[PET-MAD-S 1.6 (machine-learned potential)] hexagonal TiZrGe in P-62m: elastic stiffness coefficient c44 = 72.67 GPa, ν_VRH = 0.272, longitudinal sound speed in the polycrystalline material = 5.409 km s⁻¹, v_t (polycrystal) = 3.026 km s⁻¹, θ_D from the mean sound velocity = 380.3 K
[PET-OMat-S (machine-learned potential)] hexagonal IrCr3Hf2 in P6_3/mmc: elastic stiffness coefficient c44 = 67.51 GPa, ν_VRH = 0.352
[PBEsol] stannite SnZnCu2S4: elastic stiffness coefficient c44 = 41.73 GPa, ν_VRH = 0.331, longitudinal sound speed in the polycrystalline material = 5.054 km s⁻¹, v_t (polycrystal) = 2.539 km s⁻¹, θ_D from the mean sound velocity = 315.3 K [measured: SnZnCu2S4 (I-4): Debye temperature = 294 K (polycrystal, calorimetric, relaxation calorimetry)]
[PET-OMAD-S (machine-learned potential)] tetragonal In3RhMg12 in P4/mmm: elastic stiffness coefficient c44 = 25.21 GPa, ν_VRH = 0.284
[PBEsol] hexagonal CaSrGe in P-62m: elastic stiffness coefficient c44 = 30.47 GPa, ν_VRH = 0.216, longitudinal sound speed in the polycrystalline material = 4.297 km s⁻¹, v_t (polycrystal) = 2.586 km s⁻¹, θ_D from the mean sound velocity = 274.8 K
[PET-OMat-S (machine-learned potential)] trigonal HfSc3C2Sb2 in P3m1: elastic stiffness coefficient c44 = 62.90 GPa, ν_VRH = 0.247, longitudinal sound speed in the polycrystalline material = 5.358 km s⁻¹, v_t (polycrystal) = 3.104 km s⁻¹, θ_D from the mean sound velocity = 391.9 K
[r2SCAN] CsBrF in I4/mmm: elastic stiffness coefficient c44 = 4.80 GPa, ν_VRH = 0.327, longitudinal sound speed in the polycrystalline material = 2.721 km s⁻¹, v_t (polycrystal) = 1.379 km s⁻¹, θ_D from the mean sound velocity = 146.7 K
[MACE-MPA-0 (machine-learned potential)] hexagonal InPt2Ba in P6_3/mmc: elastic stiffness coefficient c44 = 16.73 GPa, ν_VRH = 0.311, longitudinal sound speed in the polycrystalline material = 3.084 km s⁻¹, v_t (polycrystal) = 1.613 km s⁻¹, θ_D from the mean sound velocity = 180.8 K
[PET-OMAD-S (machine-learned potential)] Hf2ZrTiN4 in P3m1: elastic stiffness coefficient c44 = 126.0 GPa, ν_VRH = 0.255, longitudinal sound speed in the polycrystalline material = 6.496 km s⁻¹, v_t (polycrystal) = 3.725 km s⁻¹, θ_D from the mean sound velocity = 554.9 K
[MEAM (force field)] tetragonal CoV7 in I4/mmm: elastic stiffness coefficient c44 = 50.74 GPa, ν_VRH = 0.347, longitudinal sound speed in the polycrystalline material = 5.959 km s⁻¹, v_t (polycrystal) = 2.882 km s⁻¹, θ_D from the mean sound velocity = 407.5 K
[EAM (force field)] tetragonal Ni5Co in P4/mmm: elastic stiffness coefficient c44 = 82.48 GPa, ν_VRH = 0.301, longitudinal sound speed in the polycrystalline material = 5.434 km s⁻¹, v_t (polycrystal) = 2.900 km s⁻¹, θ_D from the mean sound velocity = 430.0 K
[PBEsol] rhombohedral In4Au3AgO8 in R-3m: elastic stiffness coefficient c44 = 16.48 GPa, highest zone-center phonon frequency of the computed cell = 626.9 cm⁻¹, mixing enthalpy with respect to R-3m AgInO2 and R-3m AuInO2 = -9.461 meV atom⁻¹, ν_VRH = 0.378, longitudinal sound speed in the polycrystalline material = 4.427 km s⁻¹, v_t (polycrystal) = 1.961 km s⁻¹
[SevenNet-l3i5 (machine-learned potential)] hexagonal Ni5Cr in P-62m: elastic stiffness coefficient c44 = 65.50 GPa, ν_VRH = 0.348, longitudinal sound speed in the polycrystalline material = 6.247 km s⁻¹, v_t (polycrystal) = 3.015 km s⁻¹, θ_D from the mean sound velocity = 455.0 K
[PET-OMAD-S (machine-learned potential)] Sc3Sn3Si2 in P-62m: elastic stiffness coefficient c44 = 29.76 GPa, highest zone-center phonon frequency of the computed cell = 280.9 cm⁻¹, ν_VRH = 0.360, longitudinal sound speed in the polycrystalline material = 4.297 km s⁻¹, v_t (polycrystal) = 2.011 km s⁻¹, θ_D from the mean sound velocity = 246.3 K
[MACE-MPA-0 (machine-learned potential)] rhombohedral PdMnS2 in R-3m: elastic stiffness coefficient c44 = 16.63 GPa, ν_VRH = 0.346, longitudinal sound speed in the polycrystalline material = 4.666 km s⁻¹, v_t (polycrystal) = 2.265 km s⁻¹, θ_D from the mean sound velocity = 296.1 K
[PET-MAD-S 1.6 (machine-learned potential)] rhombohedral Ag2CuTi3S8 in R-3m: elastic stiffness coefficient c44 = 2.88 GPa, highest zone-center phonon frequency of the computed cell = 371.4 cm⁻¹, mixing enthalpy with respect to R-3m Ti3Cu3S8 and R-3m Ti3Ag3S8 = 5.185 meV atom⁻¹, ν_VRH = 0.442, longitudinal sound speed in the polycrystalline material = 4.858 km s⁻¹, v_t (polycrystal) = 1.572 km s⁻¹
[PET-OMat-S (machine-learned potential)] tetragonal Ag2MgGeSe4 in I-4: elastic stiffness coefficient c44 = 19.61 GPa, ν_VRH = 0.354, longitudinal sound speed in the polycrystalline material = 3.638 km s⁻¹, v_t (polycrystal) = 1.728 km s⁻¹, θ_D from the mean sound velocity = 193.7 K
[SevenNet-0 (machine-learned potential)] trigonal Ni4Co3Fe3 in P3m1: elastic stiffness coefficient c44 = 48.56 GPa, ν_VRH = 0.325
[PET-MAD-S 1.6 (machine-learned potential)] rhombohedral Rb4SeTe in R-3m: elastic stiffness coefficient c44 = 7.03 GPa, ν_VRH = 0.297, longitudinal sound speed in the polycrystalline material = 2.607 km s⁻¹, v_t (polycrystal) = 1.400 km s⁻¹, θ_D from the mean sound velocity = 128.8 K
[SevenNet-l3i5 (machine-learned potential)] tetragonal In2Zr4N in I4_1/amd: elastic stiffness coefficient c44 = 35.39 GPa, ν_VRH = 0.354, longitudinal sound speed in the polycrystalline material = 4.707 km s⁻¹, v_t (polycrystal) = 2.239 km s⁻¹, θ_D from the mean sound velocity = 278.3 K
[LDA] rhombohedral GaGeSe in R-3m: elastic stiffness coefficient c44 = 11.02 GPa, ν_VRH = 0.261
[PET-OMat-S (machine-learned potential)] tetragonal In4CoPd in P4/mmm: elastic stiffness coefficient c44 = 19.75 GPa, ν_VRH = 0.385, longitudinal sound speed in the polycrystalline material = 3.578 km s⁻¹, v_t (polycrystal) = 1.548 km s⁻¹, θ_D from the mean sound velocity = 188.0 K
[PET-MAD-S 1.6 (machine-learned potential)] CaAuBi2 in P4/nmm: elastic stiffness coefficient c44 = 12.86 GPa, ν_VRH = 0.351, longitudinal sound speed in the polycrystalline material = 2.643 km s⁻¹, v_t (polycrystal) = 1.266 km s⁻¹, θ_D from the mean sound velocity = 141.2 K
[MEAM (force field)] tetragonal Ni2Co in I4_1/amd: elastic stiffness coefficient c44 = 121.0 GPa, ν_VRH = 0.298, longitudinal sound speed in the polycrystalline material = 6.011 km s⁻¹, v_t (polycrystal) = 3.227 km s⁻¹, θ_D from the mean sound velocity = 482.3 K
[MACE-MPA-0 (machine-learned potential)] hexagonal CoTi6S2 in P-62m: elastic stiffness coefficient c44 = 72.61 GPa, ν_VRH = 0.322, longitudinal sound speed in the polycrystalline material = 6.416 km s⁻¹, v_t (polycrystal) = 3.289 km s⁻¹, θ_D from the mean sound velocity = 451.4 K
[vdW-DF2] tetragonal Ca2SrNSb in P4/mmm: elastic stiffness coefficient c44 = 37.59 GPa, ν_VRH = 0.180, longitudinal sound speed in the polycrystalline material = 5.225 km s⁻¹, v_t (polycrystal) = 3.264 km s⁻¹, θ_D from the mean sound velocity = 361.5 K
[EAM (force field)] rhombohedral NiCo2Ta in R-3m: elastic stiffness coefficient c44 = 66.55 GPa, ν_VRH = 0.339, longitudinal sound speed in the polycrystalline material = 5.158 km s⁻¹, v_t (polycrystal) = 2.545 km s⁻¹, θ_D from the mean sound velocity = 370.0 K
[MACE-MPA-0 (machine-learned potential)] tetragonal Ni4Pd4Rh in I4/mmm: elastic stiffness coefficient c44 = 109.2 GPa, ν_VRH = 0.324, longitudinal sound speed in the polycrystalline material = 5.170 km s⁻¹, v_t (polycrystal) = 2.636 km s⁻¹, θ_D from the mean sound velocity = 370.0 K
[SevenNet-l3i5 (machine-learned potential)] tetragonal AlIr4 in I4/m: elastic stiffness coefficient c44 = 138.4 GPa, ν_VRH = 0.355, longitudinal sound speed in the polycrystalline material = 5.008 km s⁻¹, v_t (polycrystal) = 2.372 km s⁻¹, θ_D from the mean sound velocity = 326.4 K
[PBEsol] trigonal CuAcTeO6 in P312: elastic stiffness coefficient c44 = 56.90 GPa, max. atomic spin moment m_s = 0.930 Bohr magnetons, ν_VRH = 0.330, longitudinal sound speed in the polycrystalline material = 5.323 km s⁻¹, v_t (polycrystal) = 2.682 km s⁻¹, θ_D from the mean sound velocity = 373.0 K
[PBEsol] half-Heusler NiZrGe: elastic stiffness coefficient c44 = 85.59 GPa, ν_VRH = 0.261, longitudinal sound speed in the polycrystalline material = 5.974 km s⁻¹, v_t (polycrystal) = 3.398 km s⁻¹, θ_D from the mean sound velocity = 442.3 K
[PET-OMAD-S (machine-learned potential)] tetragonal ZnY5 in P4/mmm: elastic stiffness coefficient c44 = 34.85 GPa, ν_VRH = 0.244, longitudinal sound speed in the polycrystalline material = 3.863 km s⁻¹, v_t (polycrystal) = 2.247 km s⁻¹, θ_D from the mean sound velocity = 244.6 K